First-principles data

r²SCAN run on Ag5SnPbO6 (P312, #149), uniaxial strain ε = -2.25% along [11-20] finished: cell length c = 6.475 Å, crystallographic density Dx = 8.421 g/cm^3, mean distance to the closest neighbouring atom = 2.154 Å, smallest first-neighbour distance of tin = 2.092 Å, maximum first-shell bond length around tin = 2.102 Å
GGA-PBE run on CuAu-ordered Ga2PAs (P-4m2), +1% biaxial strain in the (100) plane finished: cell length c = 5.680 Å, crystallographic density Dx = 4.511 g/cm^3, mean distance to the closest neighbouring atom = 2.430 Å, smallest first-neighbour distance of arsenic = 2.473 Å, maximum first-shell bond length around arsenic = 2.484 Å, strain perpendicular to the (100) plane = -0.461 %
GGA-PBEsol run on HfCoGa (P-62m), -3% biaxial strain in the (10-10) plane finished: cell length c = 3.163 Å, crystallographic density Dx = 11.99 g/cm^3, mean distance to the closest neighbouring atom = 2.475 Å, smallest first-neighbour distance of hafnium = 2.559 Å, maximum first-shell bond length around hafnium = 2.919 Å, strain perpendicular to the (10-10) plane = 2.786 %
GGA-PBEsol run on Na5NiSO2 (P4/mmm, #123), -1% biaxial strain parallel to (100) finished: cell length c = 7.913 Å, crystallographic density Dx = 2.418 g/cm^3, mean distance to the closest neighbouring atom = 2.174 Å, smallest first-neighbour distance of sulfur = 2.985 Å, maximum first-shell bond length around sulfur = 3.212 Å, strain perpendicular to the (100) plane = 0.439 %; vs experimental value: unstrained Na5NiSO2 (P4/mmm): a = 4.582, c = 8.141 Å (diffraction)
GGA-PBE run on Mg2Pb3Se5 (I4/mmm, #139), uniaxial strain ε = -0.8% along [100] finished: cell length c = 29.44 Å, crystallographic density Dx = 6.596 g/cm^3, mean distance to the closest neighbouring atom = 2.797 Å, smallest first-neighbour distance of magnesium = 2.640 Å, maximum first-shell bond length around magnesium = 3.019 Å, average lateral strain = 0.229 %
GGA-PBEsol run on Rb4GaVF12 (P-3m1, #164), uniaxial strain ε = -1.5% along [0001] (remark: doubtful) finished: cell length c = 10.03 Å
GGA-PBE run on Lu2Ge2O5 (P-3m1, #164), under 1.5 GPa pressure (remark: doubtful) finished: cell length c = 12.90 Å, crystallographic density Dx = 7.440 g/cm^3, ΔV/V0 = -6.280 %
GGA-PBEsol run on Mg2SnSiAs4 (I-4, #82), -3% biaxial strain parallel to (110) finished: cell length c = 10.96 Å, crystallographic density Dx = 4.176 g/cm^3, mean distance to the closest neighbouring atom = 2.430 Å, smallest first-neighbour distance of magnesium = 2.567 Å, maximum first-shell bond length around magnesium = 2.635 Å, strain perpendicular to the (110) plane = 2.936 %
GGA-PBE run on MnS (P63/mmc), -0.8% uniaxial strain along [11-20] finished: cell length c = 5.932 Å, crystallographic density Dx = 4.518 g/cm^3, mean distance to the closest neighbouring atom = 2.516 Å, smallest first-neighbour distance of sulfur = 2.516 Å, maximum first-shell bond length around sulfur = 2.527 Å; vs experimental value: unstrained MnS (cubic, Fm-3m): density = 3.99 g/cm³ (theoretical density)
GGA-PBEsol run on Ta2S5 (C2/m, #12), under 2 GPa pressure (remark: doubtful) finished: cell length c = 4.830 Å, maximum first-shell bond length around tantalum = 2.630 Å
GGA-PBEsol run on tetragonal silicon(IV) sulfide (I-42d, #122), uniaxial strain ε = -3% along [100] finished: cell length c = 8.822 Å, crystallographic density Dx = 2.398 g/cm^3, mean distance to the closest neighbouring atom = 2.139 Å, smallest first-neighbour distance of silicon = 2.138 Å, maximum first-shell bond length around silicon = 2.141 Å, average lateral strain = 0.559 %; vs experimental value: unstrained SiS2 (I-42d): a = 5.42, c = 8.718 Å (diffraction); unstrained SiS2 (orthorhombic, Ibam): density = 2.02 g/cm³
GGA-PBEsol run on Mn2FeNi (P4mm, #99), uniaxial strain ε = +3% along [100] (remark: doubtful) finished: cell length c = 6.905 Å, crystallographic density Dx = 8.708 g/cm^3, mean distance to the closest neighbouring atom = 2.447 Å, smallest first-neighbour distance of iron = 2.447 Å, maximum first-shell bond length around iron = 2.522 Å, average lateral strain = -0.543 %